Comparing methods with experiment: volume

defect chalcopyrite CdGa2Te4 (I-4)
- calculated, PBEsol: 31.38 Å³/atom
- calculated, LDA: 30.13 Å³/atom
- calculated, PBE: 33.66 Å³/atom
- calculated, r2SCAN: 32.82 Å³/atom
- calculated, CHGNet 0.3.0 (machine-learned potential): 34.12 Å³/atom
- expt.: 31.32 Å³/atom (diffraction)

NaLi2BO3 (P21/c)
- calculated, r2SCAN: 9.63 Å³/atom
- expt.: 9.78 Å³/atom (diffraction)

RbAg(NO3)2 (P21/c)
- calculated, r2SCAN: 14.56 Å³/atom
- expt.: 14.74 Å³/atom (diffraction)

koechlinite (Bi2MoO6)
- calculated, r²SCANh: 13.89 Å³/atom
- calculated, r²SCAN+U: 13.94 Å³/atom
- calculated, r2SCAN: 13.94 Å³/atom
- calculated, PBEsol: 13.66 Å³/atom
- calculated, r²SCAN+rVV10: 13.46 Å³/atom
- expt.: 13.62 Å³/atom (diffraction)
- expt.: 13.64 Å³/atom (diffraction)

Pd9Te4 (P21/c)
- calculated, r2SCAN: 18.22 Å³/atom
- expt.: 17.66 Å³/atom (diffraction)

CH5ClN6 (P21/c)
- calculated, r²SCAN+rVV10: 10.21 Å³/atom
- expt.: 10.51 Å³/atom (153 K, diffraction)

alacranite (As8S9)
- calculated, r²SCAN+rVV10: 25.17 Å³/atom
- expt.: 25.21 Å³/atom (diffraction)
- expt.: 24.85 Å³/atom (diffraction)

(C2H5N4)(NO3) (Cc)
- calculated, r²SCAN+rVV10: 9.17 Å³/atom
- expt.: 10.00 Å³/atom (293 K, diffraction)